First-principles data

| formula | space group | theory | result | experimental value |
|---|---|---|---|---|
| AuIrMg4La2 | Amm2 | r2SCAN meta-GGA | mean Bader charge on lanthanum atoms 1.22 e; mean Bader charge on magnesium atoms 1.02 e; mean Bader charge on iridium atoms -3.64 e; mean Bader charge on gold atoms -2.88 e | - |
| C12H13N3O4S | P-1 | r2SCAN+rVV10 | mean Bader charge on carbon atoms 0.34 e; mean Bader charge on hydrogen atoms 0.11 e; mean Bader charge on oxygen atoms -0.83 e; mean Bader charge on nitrogen atoms -0.73 e; mean Bader charge on sulfur atoms 0.01 e | - |
| TaZrCN | R3m | r2SCAN meta-GGA | calculated energy gap including spin-orbit interaction 0.00 eV | - |
| CuYSe2 | Pnma | HSE06 hybrid DFT | calculated band gap 2.20 eV | - |
| Th3P4 | I-43d | HSE06 hybrid DFT | calculated E_g^dir 0.79 eV; calculated energy gap including spin-orbit interaction 0.55 eV; calculated min. direct gap (incl. SOC) 0.72 eV | band gap = 0.44 eV (experimental value quoted from Schoenes et al.), band gap = 0.43 eV (Th3P4 type) |
| W3Nb | P4/mmm | r2SCAN meta-GGA | C_abs/V of a small sphere in water (400–700 nm) 12 μm²/μm³; C_abs/V of a small sphere in water (700–1350 nm) 4.2 μm²/μm³ | - |
| AgNb(PO4)2 | C2/m | r2SCAN meta-GGA | electron effective mass along b 0.73 m_0; electron eff. mass (4° off the (100) normal) 2.7 m_0; effective mass m_n* for electrons 4° away from the c axis 15 m_0 | - |
| NpPdBi2O8 | C2/m | r2SCAN meta-GGA | calculated energy gap including spin-orbit interaction 0.00 eV | - |
| Sc2NiPtC | P4/mmm | r2SCAN meta-GGA | wavelength of the reflectance dip 610 nm; dip reflectance 48 % | - |
| OsLi4H6 | R-3c | r2SCAN shifted to the HSE06 gap | refractive index extrapolated to infinite wavelength 1.98; optical permittivity ε_opt 3.94; real refractive index (589 nm) 2.04; static electronic birefringence 0.016; birefringence Δn at 589 nm 0.020; Abbe coefficient 25 | - |
| Rb2La2USe6 | C2/m | r2SCAN+rVV10 | EFG tensor eigenvalue V_zz for Rb -3.54 ×10²¹ V/m²; η of the EFG at Rb 0.14; Rb quadrupolar coupling constant C_Q (absolute value) 11.4 MHz; highest-frequency Rb NQR line 5.73 MHz; EFG tensor eigenvalue V_zz for La 5.74 ×10²¹ V/m²; η of the EFG at La 0.05 | - |
| Y2ScRh5Si2 | P4/mbm | r2SCAN meta-GGA | Drude plasma frequency 3.88 eV; RMS Fermi velocity 6.11 ×10⁵ m/s; ρ_0 × λ 20.7 ×10⁻¹⁶ Ω m²; smallest principal plasma frequency 1.52 eV; largest intraband plasma frequency 6.36 eV; resistivity × MFP along the best axis 8.02 ×10⁻¹⁶ Ω m² | - |
| Ba2SrPt | Pnna | r2SCAN meta-GGA | resistivity–mean free path product along the worst axis 99.6 ×10⁻¹⁶ Ω m² | - |
| MoWTeSe2S | P3m1 | HSE06 hybrid DFT | calculated energy gap including spin-orbit interaction 0.00 eV | - |
| NH4W(N2H5)S4 | Pnma | r2SCAN+rVV10 | EFG tensor eigenvalue V_zz for W -3.23 ×10²¹ V/m²; η of the EFG at W 0.04 | - |
| TiRb2IBr5 | I4mm | r2SCAN+rVV10 | enthalpy of formation -1.63 eV atom⁻¹ | - |
| PtRu4Zr5 | P4/mmm | r2SCAN meta-GGA | 450 nm reflectance 45 %; 550 nm reflectance 47 %; 633 nm reflectance 50 %; 650 nm reflectance 52 % | - |
| MoW4V | P-3m1 | r2SCAN meta-GGA | interband ε_2 at 3 eV 21; interband ε_2 at 5 eV 25 | - |
| C13H10BrNO | P-1 | r2SCAN+rVV10 | 44 component of the elastic stiffness tensor in Voigt notation 7.4 GPa; 55 component of the elastic stiffness tensor in Voigt notation 9.0 GPa; 66 component of the elastic stiffness tensor in Voigt notation 8.7 GPa; 14 component of the elastic stiffness tensor in Voigt notation -1.3 GPa; 15 component of the elastic stiffness tensor in Voigt notation -1.1 GPa; 16 component of the elastic stiffness tensor in Voigt notation -0.5 GPa | - |
| TlPH2Se2 | C2/m | HSE06 hybrid DFT | calculated band gap 2.29 eV | - |
| NiMg2Ba | Cmcm | r2SCAN meta-GGA | minimum magnesium–nickel bond distance d_min 2.72 Å; minimum barium–nickel bond distance d_min 3.16 Å | - |
| MnNi2Te3 | P2_1/m | r2SCAN+rVV10 | μ_Mn 3.79 μB | - |
| Eu2SiS4 | P21/m | r2SCAN meta-GGA | average atomic basin volume of europium from Bader analysis 20.3 Å3; average atomic basin volume of silicon from Bader analysis 5.4 Å3; average atomic basin volume of sulfur from Bader analysis 29.9 Å3 | - |
| BiSbO3 | R-3 | r2SCAN+rVV10 | minimum antimony–oxygen bond distance d_min 2.06 Å; minimum bismuth–oxygen bond distance d_min 2.28 Å | - |
| Cu2YLa3O8 | P4mm | r2SCAN+U | La 5d PDOS per atom integrated over occupied states 1.2; mean energy of the filled lanthanum 5d states measured from the valence band edge -2.17 eV; La 4f PDOS per atom integrated over occupied states 0.2; mean energy of the filled lanthanum 4f states measured from the valence band edge -1.15 eV; Y 4d PDOS per atom integrated over occupied states 1.2; mean energy of the filled yttrium 4d states measured from the valence band edge -2.20 eV | - |
| Sc2CO | C2/c | r2SCAN meta-GGA | 44 component of the elastic stiffness tensor in Voigt notation 144 GPa; 55 component of the elastic stiffness tensor in Voigt notation 143 GPa; 66 component of the elastic stiffness tensor in Voigt notation 133 GPa; 15 component of the elastic stiffness tensor in Voigt notation -3.0 GPa; 25 component of the elastic stiffness tensor in Voigt notation 0.9 GPa; 35 component of the elastic stiffness tensor in Voigt notation -1.3 GPa | - |
| Ni5GaSi | P4/mmm | r2SCAN meta-GGA | net magnetic moment μ 0.04 μ_B/atom | - |
| Pb3CaCs4F12 | Im-3m | r2SCAN meta-GGA | effective mass of electrons 0.59 m_0 | - |
| SnInSc4N | Cmcm | r2SCAN meta-GGA | Sc 3d PDOS per atom integrated over occupied states 1.7; band center ε_3d − E_F of occupied Sc states -2.26 eV; In 5s PDOS per atom integrated over occupied states 1.3; band center ε_5s − E_F of occupied In states -5.86 eV; In 5p PDOS per atom integrated over occupied states 2.8; band center ε_5p − E_F of occupied In states -1.62 eV | - |
| CaAg2SnSe4 | I222 | r2SCAN+rVV10 | electron DOS effective mass 0.32 m_0; effective density of states in the conduction band at room temperature 4.5e+18 cm^-3; energy offset of the second conduction band from the first 1.04 eV; effective hole mass 0.36 m_0; effective hole mass for density of states calculations 0.45 m_0; N_v at room temperature 7.5e+18 cm^-3 | - |
| CuPt6Cr | Fm-3m | r2SCAN meta-GGA | V/N 14.7 Å³ per atom | - |
| GaPt6Mo | P4/mmm | r2SCAN meta-GGA | K_0 253 GPa | - |